Formula	Symmetry	Case	Method	Result	expt.
FePd2PtNi4	P4mm	+0.75% uniaxial strain along [001]	DFT (PBE)	lattice constant a 3.739 Å; lattice constant c 7.365 Å; density 11.27 g/cm³; mean distance to the nearest neighbour 2.548 Å; shortest distance from Pt to its first shell of neighbours 2.583 Å; longest distance from Pt to its first shell of neighbours 2.784 Å	-
rhombohedral Cu3 In1 O2	R-3m	under biaxial strain of +0.8% in the (0001) plane	DFT (PBEsol)	lattice constant a 5.786 Å; lattice constant c 9.641 Å; density 6.013 g/cm³; mean distance to the nearest neighbour 1.939 Å; shortest distance from In to its first shell of neighbours 2.452 Å; longest distance from In to its first shell of neighbours 2.452 Å	-
CrGe9O20	C2/m	-	PBE+U	lattice constant a 13.29 Å; lattice constant b 6.338 Å; lattice constant c 6.975 Å; β of the conventional cell 93.80 °	-
orthorhombic La2 Mn2 O7 Y1	Cmcm	-	PBE+U	lattice constant a 21.57 Å; lattice constant b 5.553 Å; lattice constant c 5.520 Å	-
cubic Mg1 S4 Zn3	P-43m	under biaxial strain of -0.5% in the (111) plane	DFT (PBE)	lattice constant a 5.496 Å; density 3.489 g/cm³; mean distance to the nearest neighbour 2.370 Å; shortest distance from Zn to its first shell of neighbours 2.360 Å; longest distance from Zn to its first shell of neighbours 2.366 Å; strain normal to the (111) plane 0.337 %	-
monoclinic Cd2 N4 W1 Zn1	Pc	under biaxial strain of +0.75% in the (001) plane	r2SCAN meta-GGA	lattice constant a 5.655 Å; lattice constant b 5.928 Å; lattice constant c 8.857 Å; density 7.649 g/cm³; mean distance to the nearest neighbour 1.994 Å; shortest distance from W to its first shell of neighbours 1.869 Å	-
orthorhombic O3 Pd1 Sr2	Immm	under biaxial strain of +2.4% in the (001) plane	DFT (PBE)	lattice constant a 3.672 Å; lattice constant b 4.129 Å; lattice constant c 12.75 Å; density 5.663 g/cm³; mean distance to the nearest neighbour 2.188 Å; shortest distance from Sr to its first shell of neighbours 2.450 Å	O3 Pd1 Sr2 (orthorhombic Sr2CuO3 type, Immm): a = 3.978, b = 3.531, c = 12.824 Å (295 K, powder XRD, on the paper's own axes); unstrained O3 Pd1 Sr2 (Immm): density = 6.06 g/cm³ (X-ray density, X-ray powder diffraction)
orthorhombic Al2 La1 O6 Sc1	Imm2	+1.5% uniaxial deformation along [001]	r2SCAN meta-GGA	lattice constant a 5.287 Å; lattice constant b 7.374 Å; lattice constant c 5.305 Å; density 5.360 g/cm³; mean distance to the nearest neighbour 1.964 Å; shortest distance from Al to its first shell of neighbours 1.866 Å	-